DFT results

GGA-PBEsol gives CaTa2O6 [P4/mmm, #123] a mean electronic relative permittivity of 5.164, a long-wavelength refractive index (mean over directions) of 2.272 and a birefringence (extraordinary less ordinary index) of -0.002.
HSE gives CdPdNiIn [F-43m, #216] a bulk modulus of 125 GPa.
PET-OMat-S (machine-learned potential) gives VSb2 [I4/mcm, #140] (ε_biax = -1% in the (110) plane) (remark: without LO-TO splitting) a highest zone-center phonon frequency of 253 cm⁻¹.
PET-OMat-S (machine-learned potential) predicts that Rh8CoNi [P2/m, #10] has a shear modulus (Hill average) of 131.8 GPa, a Young's modulus (Hill average) of 329.2 GPa, a highest zone-centre vibration of the computed cell of 253.4 cm⁻¹, an energy of mixing from Rh4Co and Rh4Ni in the R-3m structure of -0.151 meV/atom, a Poisson's ratio (Hill average) of 0.249 and a longitudinal speed of sound in a polycrystal of 5.841 km/s.
r²SCAN predicts that YSH [P-6m2, #187] (ε_biax = -1.6% in the (11-20) plane) has a theoretical smallest direct gap of 2.447 eV.
r²SCAN predicts that Mg3TaN3 [Cmcm, #63] has a density of 5.361 g/cm³, a mean distance to the nearest neighbour of 2.024 Å, a lattice constant a of 7.817 Å, a lattice constant b of 10.60 Å, a lattice constant c of 4.426 Å and a mean distance from the Mg site to its first shell of neighbours of 2.209 Å.
PET-OMat-S (machine-learned potential) gives AgSc2AsSe2 [I-4m2] a volume of 28 Å³ per atom.
HSE predicts that MoP [P-6m2] (+2.4% shear strain between [11-20] and [0001]) (remark: without LO-TO splitting) has a highest zone-center phonon frequency of 443 cm⁻¹. In experiments on unstrained MoP (P-6m2), the highest zone-centre phonon is 409 cm⁻¹ (single crystal, Raman at room temperature).
HSE predicts that RbTlO2 [R3m, #160] has a theoretical smallest direct gap of 2.134 eV.
r²SCAN gives TiPd2Cu [I4/mmm] (on the lattice of HfPd2Cu) a resistivity times mean free path, ρλ (along c) of 11.18 10⁻¹⁶ Ω m².
GGA-PBEsol predicts that Sr2BiCl [R-3m, #166] has a theoretical smallest direct gap of 0.524 eV.
r²SCAN gives ScPtPdZn [I-4m2, #119] a resistivity at 300 K of 10 μΩ cm.